At the r²SCAN level, NaPF6 [Fm-3m] (+4.5% biaxial strain in the (001) plane, other dimensions held) shows an avg. in-plane stress (+ = tension) of 2.328 GPa.

At the r²SCAN+D3(BJ) level, 2H-tin disulfide [P-3m1, trigonal] ((0001) plane strained biaxially by +1.6%) shows a volume of 23.4 Å^3/atom.

According to GGA-PBE, rock-salt calcium selenide [Fm-3m, cubic] has a CBM effective mass of 0.38 mₑ.

According to LDA, LuPd2Sb [Fm-3m, cubic] has a DOS near EF (about ±0.2 eV) of 0.283 states/eV per atom and an avg. Fermi velocity vF of 5.621 10⁵ m/s.

At the r²SCAN level, WMoBSi [P3m1, trigonal] shows a ΔHf of -0.05 eV per atom.

According to GGA-PBE, hcp rhenium has a volume of 14.8 Å^3/atom. In experiments on it, the volume is 14.71 Å³/atom (diffraction).

At the WC level, titanium nitride (under 10 GPa pressure) shows a DOS near EF (about ±0.2 eV) of 0.389 states/eV per atom and an avg. Fermi velocity vF of 7.513 10⁵ m/s.

At the PET-OMat-S (machine-learned potential) level, TaMo2 [P-3m1, trigonal] shows an elastic stiffness coefficient c44 of 98.94 GPa, a Poisson's ratio (Voigt–Reuss–Hill average) of 0.333, a longitudinal acoustic velocity (polycrystalline average) of 5.275 km s⁻¹, a polycrystalline shear wave velocity of 2.641 km s⁻¹ and a Debye temperature derived from elastic moduli of 346.4 K.

According to GGA-PBEsol, KF [Fm-3m] has a Voigt–Reuss–Hill shear modulus of 18.41 GPa, an isotropic Young's modulus in the Voigt–Reuss–Hill (VRH) scheme of 46.84 GPa, an elastic stiffness coefficient c11 of 72.67 GPa, an elastic stiffness coefficient c12 of 14.97 GPa and an elastic stiffness coefficient c44 of 13.52 GPa. Experiment gives KF (Fm-3m) a shear modulus of 16.4 GPa (single crystal, Voigt-Reuss-Hill average of single-crystal constants), a Young's modulus of 42.58 GPa (NaCl structure, polycrystal, 298 K, Voigt-Reuss-Hill average of single-crystal constants, from single-crystal elastic constants), a C11 of 65.8 GPa (rock salt, single crystal), a C12 of 14.27 GPa (single crystal, 298 K) and a C44 of 12.52 GPa (NaCl type, single crystal, 300 K, adiabatic).

At the GGA-PBEsol level, antifluorite sodium sulfide [Fm-3m, cubic] ((110) plane strained biaxially by +1.5%) shows a mass per unit volume of 1.853 g/cm³, a ⟨dNN⟩ of 2.816 Å, a d_min(S–first shell) of 2.816 Å, a first-shell S bond distance (max.) of 2.849 Å and a lattice strain perpendicular to the (110) planes of -0.963 %. In the lab, unstrained Na2S (Fm-3m) shows a density of 1.856 g/cm³ (293 K).

At the GGA-PBE level, Au [Fm-3m] (+2% biaxial strain in the (001) plane) shows an in-plane ρ0 × λ (⊥ c) of 8.744 10⁻¹⁶ Ω m², a ρ0λ along c of 8.940 10⁻¹⁶ Ω m² and an avg. in-plane stress (+ = tension) of 0.072 GPa.

At the GGA-PBE level, rock-salt MgSe [Fm-3m] shows a computed band-gap energy of 1.76 eV. Experimentally, MgSe (zinc blende, F-43m) has a band gap of 4.05 eV (300 K).

At the r²SCAN level, NaNO2 [Imm2] (-0.5% biaxial strain in the (010) plane) shows a lattice parameter b of 5.397 Å, a c of 5.470 Å, a mass per unit volume of 2.256 g/cm³, a ⟨dNN⟩ of 1.555 Å, a first-shell Na bond distance (max.) of 2.530 Å and a lattice strain perpendicular to the (010) planes of 0.243 %. In the lab, NaNO2 (Imm2) shows a = 3.518, b = 5.382, c = 5.535 Å (120 K, on the paper's own axes). In the lab, unstrained NaNO2 (β, Imm2) shows a density of 2.168 g/cm³ (298 K).

According to GGA-PBEsol, B11 TiAg has a volume of 16.6 Å^3/atom. In the lab, TiAg (P4/mmm) shows a volume of 17.17 Å³/atom (diffraction).

According to GGA-PBE, alpha-zirconium has a volume of 23.4 Å^3/atom. In the lab, it shows a volume of 23.28 Å³/atom (diffraction).

According to GGA-PBEsol, 2H-silicon carbide has a longitudinal acoustic velocity (polycrystalline average) of 12.07 km s⁻¹, a polycrystalline shear wave velocity of 7.573 km s⁻¹ and a Debye temperature derived from elastic moduli of 1140 K. Experimentally, SiC (3C, F-43m) has a Debye temperature of 1200 K (300 K). Experimentally, SiC (phase not stated) has a longitudinal speed of sound of 12200 m/s (ceramic, ultrasonic pulse-echo) and a transverse speed of sound of 7640 m/s (ceramic, density 3.1 g/cm3, acoustic microscopy pulse echo).